Calculated properties

PBEsol run on CrB-type HfNi finished: formation energy from the elements = -0.53 eV/atom; vs observed: formation enthalpy -96.6 kJ/mol (298 K, direct synthesis calorimetry)
PET-MAD-S 1.6+D3(BJ) (machine-learned potential) run on Ag1 P2 S6 Sc1 (P-31c), ultrathin sheet, layer count 1 finished: formation energy from the elements = -0.81 eV/atom